Simulation summary

| crystal | space group | case | experimental value | theory | remark | result |
|---|---|---|---|---|---|---|
| cuprite (dicopper oxide) | - | - | volume 12.96 Å³/atom (diffraction) | r2SCAN | - | volume per atom 12.9 A^3/atom |
| InGaSc2N4 | P-42m | on the lattice of InGaAl2N4 | - | PET-OMAD-S+D3(BJ) (machine-learned potential) | - | wavenumber of the lowest-lying optical phonon at the Brillouin zone centre (negative if imaginary) 104.7 1/cm |
| wurtzite cadmium(II) sulfide | - | (0001) plane strained biaxially by +0.75% | unstrained CdS (P63mc): volume 25.12 Å³/atom (diffraction) | Stillinger-Weber (force field) | - | volume per atom 25.1 A^3/atom |
| Ta₄BC | P4/mcc, no. 124 | - | - | revPBE | doubtful: it includes the strain energy of another functional's geometry | relative energy vs. I422 ordering -14.22 meV/atom |